Simulation summary

According to DFT-r2SCAN, Dy3CoGaS7 [P63] (remark: 4f moments left out) has a maximum magnetic moment on an individual atom of 2.40 μ_B, a saturation magnetization of 0.00 T and a magnetic energy difference ΔE = E_other − E_FM (lowest-energy other order) of -4 meV per magnetic atom. At the r²SCAN0 level, K2Te [Fm-3m] shows a calculated direct gap E_g^dir of 3.85 eV, a density ρ of 2.51 g/cm³ and an energy above the lowest-energy combination of other phases of -186 meV per atom. In experiments on K2Te (Fm-3m), the density is 2.52 g/cm³ (fluorite, pycnometric). According to DFT-PBE, CaBe2F6 [C2/c] has an enthalpy of formation of -3.46 eV per atom. According to optB86b-vdW, Sn3ICl5 [Amm2] has an atomic volume of 27.8 Å³/atom. According to DFT-r2SCAN, disodium tellurite [P-3] has an enthalpy of formation of -1.58 eV per atom. Experimentally, Na2TeO3 (P21/c) has a formation enthalpy of -1003 kJ/mol. According to DFT-HSE06, gamma-TeO2 [P212121] has a calculated direct gap E_g^dir of 4.47 eV. In the lab, TeO2 (alpha-TeO2 (paratellurite), P41212) shows a smallest direct gap of 3.79 eV (powder, diffuse reflectance spectroscopy). At the r²SCAN+U level, Rb2MnOF4 [P4/mmm] shows a calculated direct gap E_g^dir of 2.18 eV. According to r²SCAN+rVV10, barium bromide iodide [P-62m] has an atomic volume of 36.8 Å³/atom. At the DFT-r2SCAN level, ZrBe5 [P6/mmm] (non-spin-polarized) shows an atomic volume of 10.4 Å³/atom. According to DFT-PBE, Gd4O3N2 [Cm] has an enthalpy of formation of -2.55 eV per atom. At the DFT-r2SCAN level, Ta9Ni2Os4C5 [I4/mmm] shows an atomic volume of 13.0 Å³/atom. At the DFT-PBE level, CaAs [P-62m] shows a density ρ of 3.58 g/cm³, an energy above the lowest-energy combination of other phases of -38 meV per atom, an atomisation energy per atom of 3.53 eV per atom and a total density of states (TDOS) at E_F of 0.09 per eV per atom. At the DFT-PBE level, GdCu2 [Imma] shows a magnetization M of 0.00 Bohr magnetons per atom. According to DFT-HSE06, HgTl2SiPo4 [I-42m] has a calculated direct gap E_g^dir of 0.54 eV. According to r²SCAN+U, manganese(II) metasilicate perovskite has a maximum magnetic moment on an individual atom of 4.20 μ_B, a saturation magnetization of 0.00 T and a magnetic energy difference ΔE = E_other − E_FM (lowest-energy other order) of -22 meV per magnetic atom. At the r²SCAN+U level, SrBiCrTcO6 [R3] shows an enthalpy of formation of -2.17 eV per atom. According to DFT-r2SCAN, Sc2Rh5SiB2 [P4/mbm] has an atomic volume of 12.9 Å³/atom. According to r²SCAN+rVV10, TlPb3BiO5 [P4/nmm] has an enthalpy of formation of -1.17 eV per atom. At the DFT-PBE level, YCo2 [Cmcm] shows a density ρ of 6.93 g/cm³, an energy above the lowest-energy combination of other phases of 57 meV per atom, an atomisation energy per atom of 4.87 eV per atom and a total density of states (TDOS) at E_F of 1.09 per eV per atom. According to DFT-PBE, ReMnB [Pnma] (non-spin-polarized) has an atomic volume of 10.3 Å³/atom. At the DFT-r2SCAN level, ordered Zr0.5Ti0.5S [P-6m2] shows an enthalpy of formation of -1.73 eV per atom. At the DFT-r2SCAN level, technetium(VI) oxide [Pm-3m] shows a magnetization M of 0.00 Bohr magnetons per atom. At the r²SCAN+rVV10 level, H3AsO4 [P1] (non-spin-polarized) shows a calculated band gap of 4.27 eV. According to r²SCAN+U, CoSbO4 [P21/c] has an atomic volume of 10.8 Å³/atom. At the DFT-r2SCAN level, CsTl3F4 [Pm] shows an enthalpy of formation of -2.12 eV per atom. According to r²SCAN+D4, P8S19 [R3] has an enthalpy of formation of -0.04 eV per atom. At the DFT-r2SCAN level, Ti4NH3 [R-3m] shows a magnetization M of 0.00 Bohr magnetons per atom. At the DFT-r2SCAN level, Pa4OsTe3 [Im-3m] shows an enthalpy of formation of -0.35 eV per atom. At the r²SCAN+rVV10 level, Ag2Zr5Se11 [C2/m] shows an enthalpy of formation of -1.29 eV per atom. According to DFT-r2SCAN, Pb2CuReO6 [P-1] has a magnetization M of 0.00 Bohr magnetons per atom. At the DFT-r2SCAN level, YCo4Al [P6222] shows a calculated band gap of 0.00 eV. According to DFT-PBE, LiCrSe2 [I41/amd] has a maximum magnetic moment on an individual atom of 2.89 μ_B, a saturation magnetization of 0.46 T, a modulus of the electron spin polarization P(E_F) of 100 % and a magnetic energy difference ΔE = E_other − E_FM (lowest-energy other order) of 24 meV per magnetic atom.